crystal  symmetry  case  method  remark  result  measured
Tl2Hg3S4  C2/c  -  r2SCAN-L  -  lattice constant a 11.852 Å; lattice constant b 6.776 Å; lattice constant c 13.427 Å; cell angle β 113.55 degrees  -
scheelite strontium tungstate  I4_1/a  -  HSE  -  calculated least direct gap 6.18 eV  -
half-Heusler GdPdBi  -  -  vdW-DF-cx  -  isotropic shear modulus 39.0 GPa; isotropic Young's modulus 102 GPa; isotropic Poisson's ratio 0.301; elastic constant C11 138 GPa; elastic constant C12 58.6 GPa; elastic constant C13 58.6 GPa  Young's modulus = 102 GPa (half-Heusler, polycrystal, PEM)
barium zinc oxysulfide  Cmcm  -  revTPSS  -  energy of formation -1.84 eV/atom  -
chalcopyrite magnesium silicon phosphide  -  -  OFR2  -  lattice constant a 5.697 Å; lattice constant c 10.178 Å  a = 5.718 Å (chalcopyrite, 298 K)
double perovskite cesium sodium iron chloride  -  -  HSE  the highest polar mode's  TO phonon at Γ 246 cm⁻¹  -
rock-salt cesium fluoride  -  r2SCAN-optimized structure  r2SCAN with independent particles and G0W0's gap, at long wavelengths  -  refractive index 1.47; birefringence 0.000  refractive index = 1.506 (cubic, single crystal, at 300 nm, 298 K)
zinc-blende cuprous bromide  -  -  LDA  without LO-TO splitting  top optical phonon 159 cm-1  highest zone-centre phonon = 135 cm⁻¹ (77 K, inelastic neutron scattering)
BaCuB2O5  C2  -  GGA-PBEsol  -  static permittivity 9.3  static permittivity = 7.3 (ceramic, microwave frequency)
BiTeCl  P63mc  -  HSEsol  -  volume 32.9 Å³/atom  -
GdSi  Pnma  -  rVV10  -  spin moment of Gd 7.04 μB  -
rock-salt scandium mononitride  -  -  GGA-PBE  -  energy of formation -1.90 eV/atom  formation enthalpy = -284.5 kJ/mol, or -1.474 eV/atom (single crystal, 298 K)
lead chromate  P2_1/c  -  HSE  -  energy of formation -1.43 eV/atom  formation enthalpy = -1.58 eV/atom (monoclinic)
half-Heusler titanium cobalt antimonide  -  -  OFR2  -  energy of formation -0.71 eV/atom  -
D022 VPt3  I4/mmm  -  revTPSS  in its own antiferromagnetic order  net moment 0.00 μB/atom  saturation moment per atom = 0.025 μB (4.2 K, high-field magnetization to 150 kOe)
aluminum arsenide  -  -  GGA-PBEsol  -  lattice constant a 5.677 Å  a = 5.66 Å (zincblende, 291 K)